Computed values

RhPd₃ in I4/mmm, No. 139 was studied in DFT (r2SCAN), where its volume equals 14.8 A^3/atom.

Within DFT (r2SCAN), TbAgSn in P63mc is found to have a volume of 23.8 A^3/atom.

ScGa(BO₃)₂ in R-3, No. 148 was studied in hybrid DFT (HSE06), where its volume equals 9.3 A^3/atom.

Within r²SCAN+rVV10, Na₂MgGeTe₄ in I-42m, No. 121 is found to have a volume of 29.3 A^3/atom.

Nb₄CoSi in P4/mcc, No. 124 was studied in DFT-PBEsol, where its volume equals 15.6 A^3/atom.

As measured, BaTi2O5 (C2) has a volume of 12.70 Å³/atom (293 K, diffraction). BaTi2O5 in C2 was studied in hybrid DFT (HSE06), where its volume equals 12.7 A^3/atom.

Within DFT (r2SCAN), Ba₃Sc₂WO₉ in P-3m1, No. 164 is found to have a volume of 14.0 A^3/atom.

Within DFT (r2SCAN), NbRhP in Pnma, No. 62 is found to have a volume of 14.2 A^3/atom.

Ge2Te3 in C2/m was studied in r²SCAN+rVV10, where its volume equals 35.3 A^3/atom.

Within hybrid DFT (HSE06), Ca6SnO8 in Fm-3m is found to have a volume of 14.4 A^3/atom.

Within DFT (r2SCAN), Sc₂InC MAX phase is found to have a volume of 18.6 A^3/atom.

In the lab, Cs2PtC2 (P-3m1) shows a volume of 28.71 Å³/atom (diffraction). Cs2PtC2 in P-3m1 was studied in DFT (r2SCAN), where its volume equals 29.2 A^3/atom.